Computed values

r2SCAN+rVV10 run on InTaS₃I (Pca2₁) (remark: the magnetic order is undecided) finished: maximum local moment m_max = 0.29 μ_B, magnetization = 0.05 T, magnitude of the spin polarization at the Fermi level = 56 %
r2SCAN+U run on CrVCl₄ (P2/m) finished: maximum local moment m_max = 3.48 μ_B, magnetization = 0.00 T, energy of the lowest non-ferromagnetic order relative to the ferromagnetic state = -8 meV per magnetic atom
r2SCAN meta-GGA run on ThMn₂GaGe (P4/nmm) finished: maximum local moment m_max = 3.66 μ_B, magnetization = 0.00 T, magnitude of the spin polarization at the Fermi level = 0.0 %, energy of the lowest non-ferromagnetic order relative to the ferromagnetic state = -69 meV per magnetic atom
r2SCAN+rVV10 run on CsReF₆ (P1̄) (remark: the magnetic order is undecided) finished: maximum local moment m_max = 0.90 μ_B, magnetization = 0.17 T, energy of the lowest non-ferromagnetic order relative to the ferromagnetic state = 1 meV per magnetic atom
r2SCAN meta-GGA run on Sr₅BiNi₂O₁₀ (I4/mmm) finished: maximum local moment m_max = 0.66 μ_B, magnetization = 0.05 T, magnitude of the spin polarization at the Fermi level = 100 %, energy of the lowest non-ferromagnetic order relative to the ferromagnetic state = 4 meV per magnetic atom
r2SCAN+U run on Ba₂NiIrO₆ (P6₃mc) finished: maximum local moment m_max = 1.66 μ_B, magnetization = 0.00 T, energy of the lowest non-ferromagnetic order relative to the ferromagnetic state = -25 meV per magnetic atom
r2SCAN meta-GGA run on Ac₂CuO₄ (I4/mmm) finished: maximum local moment m_max = 0.50 μ_B, magnetization = 0.00 T, energy of the lowest non-ferromagnetic order relative to the ferromagnetic state = -97 meV per magnetic atom
r2SCAN meta-GGA run on Li2NiP (P63/mmc) (remark: the magnetic order is undecided) finished: maximum local moment m_max = 0.18 μ_B, magnetization = 0.05 T, magnitude of the spin polarization at the Fermi level = 30 %, energy of the lowest non-ferromagnetic order relative to the ferromagnetic state = 1 meV per magnetic atom
r2SCAN meta-GGA run on Pd2VSn (I4/mmm) finished: maximum local moment m_max = 2.32 μ_B, magnetization = 0.00 T, magnitude of the spin polarization at the Fermi level = 0.0 %, energy of the lowest non-ferromagnetic order relative to the ferromagnetic state = -128.3 meV per magnetic atom
r2SCAN meta-GGA run on Ca₂FeO₃Cl (P4/nmm) finished: maximum local moment m_max = 3.60 μ_B, magnetization = 0.00 T, energy of the lowest non-ferromagnetic order relative to the ferromagnetic state = -283 meV per magnetic atom [expt.: ordered moment = 3.89 μB (for Fe, 4 K, neutron powder diffraction)]
r2SCAN+U run on NiAlCrO₄ (Imma) finished: maximum local moment m_max = 2.44 μ_B, magnetization = 0.00 T, energy of the lowest non-ferromagnetic order relative to the ferromagnetic state = -16 meV per magnetic atom
r2SCAN meta-GGA run on UCo4B4 (P42/nmc) finished: maximum local moment m_max = 1.53 μ_B, magnetization = 0.00 T, magnitude of the spin polarization at the Fermi level = 0.0 %, energy of the lowest non-ferromagnetic order relative to the ferromagnetic state = -10 meV per magnetic atom